1. ClK: PBEsol Poisson's ratio (Hill average) 0.273, longitudinal speed of sound in a polycrystal 3.968 km/s, transverse speed of sound in a polycrystal 2.219 km/s, elastic Debye temperature 235.4 K [experimental value: Poisson's ratio 0.28 (298 K, adiabatic, Hill average of single-crystal elastic constants, ultrasonic), longitudinal speed of sound 3.926 km/s (295 K, Voigt-Reuss-Hill average of measured elastic constants), transverse speed of sound 2.18 km/s (sylvite, isotropic polycrystalline average), Debye temperature 230 K (low-temperature value)]
2. cubic ordered KBr<sub>0.75</sub>Cl<sub>0.25</sub> [Pm-3m]: HSE06 calculated band gap 5.7 eV
3. tetragonal ordered Ta<sub>0.5</sub>Nb<sub>0.5</sub>C [P4/mmm]: PBEsol lowest optical phonon at the zone centre (negative if imaginary) 180.7 cm⁻¹
4. tetragonal AlIr<sub>2</sub>W [P4/mmm]: PBEsol elastic Debye temperature 432.2 K
5. hexagonal CN<sub>2</sub>Nb<sub>2</sub>Ta [P-6m2]: r2SCAN (remark: without LO-TO splitting) top optical phonon 657 cm⁻¹
6. hexagonal CSi [P-6m2]: GFN1-xTB (tight binding) calculated band gap 0.0 eV [experimental value: CSi (4H, P63mc): band gap 3.2 eV (scanning tunnelling spectroscopy)]
7. NaN3 [R-3m], +1.6% biaxial strain in the (0001) plane: r2SCAN lattice constant a 3.644 Å, lattice constant c 15.17 Å, density 1.856 g/cm³, mean distance to the nearest neighbour 1.509 Å, shortest distance from Na to its first shell of neighbours 2.499 Å, longest distance from Na to its first shell of neighbours 2.499 Å [experimental value: unstrained NaN3 (NaHF2 type, R-3m): a = 3.63, c = 15.2 Å (hexagonal axes); unstrained NaN3 (hexagonal, R-3m): density 1.846 g/cm³ (293 K)]
8. hexagonal B<sub>4</sub>Co<sub>6</sub>LuY [P6/mmm]: PBEsol volume 10 Å³ per atom
9. CuAu-ordered Ga<sub>0.5</sub>In<sub>0.5</sub>Sb: PET-OMAD-S (machine-learned potential) volume 32 Å³ per atom
10. tetragonal ordered Ga<sub>0.25</sub>Al<sub>0.75</sub>As [P-4m2]: GLLB-SC hole mass (harmonic mean over directions) 0.245 m_e
11. TaMo2 [Fmmm]: rev-vdW-DF2 volume 16 Å³ per atom
12. tetragonal H<sub>2</sub>Hf: PBE resistivity times mean free path, ρλ (in the basal plane) 19.13 10⁻¹⁶ Ω m², resistivity times mean free path, ρλ (along c) 17.79 10⁻¹⁶ Ω m²